Calculated properties

ordered Sn0.5Si1.5GeC (Cm)
functional: r²SCAN
E_form: 0.27 eV atom⁻¹

ordered AlP0.5As0.5 (P3m1)
functional: r²SCAN
volume: 21.7 Å³/atom

GeSi2 (Imm2), (001) biaxial strain, ε∥ = +1.6%, ε⊥ = 0
functional: LDA
strain energy per atom: 6.600 meV atom⁻¹
mean in-plane stress (negative in compression): 3.154 GPa

wurtzite AlAs
functional: PBE
εs: 11.5
observed: AlAs (F-43m): static permittivity = 10.06 (300 K, derived from the measured refractive index)

HfSnO4 (Cmmm), +0.5% isotropic strain within the (001) plane
functional: r²SCAN
strain energy per atom: 0.564 meV atom⁻¹
mean in-plane stress (negative in compression): 1.848 GPa

BO2N (Pmm2), on the lattice of BC2N
functional: PBE+D3
electronic density of states near the Fermi level (within about 0.2 eV): 0.220 states/eV per atom
avg. Fermi velocity vF: 2.690 10⁵ m/s

ZrW2N3 (Immm)
functional: PET-OMat-S (machine-learned potential)
remark: without LO-TO splitting
ω_max(Γ): 688 cm⁻¹

Nb3CrN4 (Imm2), -0.5% isotropic strain within the (010) plane
functional: RPBE
D(EF): 0.360 states/eV per atom

ordered In0.5Al0.5P (Cm)
functional: PBEsol
volume: 22.8 Å³/atom

HCl (I4mm)
functional: HSE06@PBE
calculated direct gap Eg,dir: 6.744 eV

ordered PbTe0.25Se0.25S0.5 (Fmm2)
functional: PBEsol
mass density: 7.463 g/cm^3
avg. NN distance rNN: 2.934 angstrom
lattice parameter a: 7.391 angstrom
unit cell dimension b: 9.430 angstrom
lattice parameter c: 14.04 angstrom
mean first-shell distance ⟨R⟩ for the Pb site: 3.243 angstrom

Sc2Ti2O7 (Fd-3m)
functional: PBEsol
calculated direct gap Eg,dir: 2.271 eV